B1 Ga1 N2 in P-62m, at 1 GPa / HSE06@PBE / calculated smallest direct gap: 3.527 eV
Ag1 O1 S1 Y1 in R3m / DFT (r2SCAN) (remark: doubtful: it includes the strain energy of another functional's geometry) / formation energy: -1.95 eV per atom
wurtzite Si0.5Ge0.5 in P63mc, -1% uniaxial strain along [1-100] / DFT-PBE (remark: without LO-TO splitting) / highest zone-center phonon frequency: 400 cm⁻¹ [measured: Si0.5Ge0.5 (diamond-type random alloy, Fd-3m): highest zone-centre phonon = 490 cm⁻¹ (film, 300 K, Raman scattering)]
Cd1 Cl6 Cs2 Pb1 in P4/mmm / DFT-PBEsol / volume: 32.0 Å³ per atom
Al1 In5 Sb6 in P-4m2, at 6 GPa / GLLB-SC / mean electron effective mass: 0.05 electron masses
S3 Se3 Sn2 V1 in P3m1, -3.6% uniaxial strain along [1-100] / PBE+D3(BJ) / net magnetic moment: 0.12 μB per atom
ScAlO3 in R3c / DFT-PBEsol (remark: doubtful) / mean electron effective mass: 2.71 electron masses
Ca1 O6 Sr1 Ti2 in P4mm / MACE-MPA-0 (machine-learned potential) / volume: 12.2 Å³ per atom